Computed values

Crystal & observed & Method & a-axis length [Å] \\
\hline
half-Heusler YNiSb & a = 6.312 Å (diffraction) & BLYP & 6.473 \\